When layered lithium niobite (+1% biaxial strain in (0001), no Poisson relaxation) is calculated with DFT (PBE) (remark: without LO-TO splitting), the highest zone-center phonon frequency is 672 cm-1.
When LaB2 (I4/mmm) (constrained to the LaC2 lattice) is calculated with DFT (PBE), the mean distance to the nearest neighbour is 1.860 Å and the mean distance from the B site to its first shell of neighbours is 1.529 Å.
When Ge4SSe2Te (Pm) (+3% uniaxial strain along [001]) is calculated with DFT-LDA (remark: doubtful), the hole mass (harmonic mean over directions) is 0.476 m_e.
We ran r2SCAN meta-GGA on CaP6 (Pm-3m) and found that its formation energy is 0.65 eV/atom.
When PbAl2HfO6 (R32) is calculated with DFT-LDA, the volume is 10.1 Å³/atom.
When unstrained MgGeO3 (C2/c) is measured, the volume is 10.88 Å³/atom (293 K, diffraction). We ran rigid-ion Morse (force field) on MgGeO3 (magnesium metagermanate) (R32) (-1.6% (11-20) biaxial strain) and found that its volume is 9.6 Å³/atom.
Experiment gives unstrained PbO (litharge (α, tetragonal), P4/nmm) a band gap of 1.9 eV. We ran DFT-LDA on PbO (lead(II) oxide) (P4/nmm) (constrained to the SnO lattice) and found that its computed band gap is 0.36 eV.
We ran DFT (PBEsol) on MoRu9 (P-6m2) (-1% (0001) biaxial strain) (remark: doubtful) and found that its energy relative to the unstrained cell is 6.234 meV/atom.